Computed values

Na$_{2}$Ba$_{3}$Ca$_{5}$B$_{6}$N$_{12}$ (space group P2/m)
functional: an estimate of Ce³⁺'s light (r²SCAN+U ΔSCF and a learned potential's force constants, scaled to measurement)
estimated Ce³⁺ 5d→4f emission energy: 2.07 eV

Sr$_{4}$SnTe$_{2}$ (space group I$\bar{4}$2d), no spin
functional: r²SCAN
ρ: 4.71 g cm⁻³
cohesive energy per atom: 3.57 eV/atom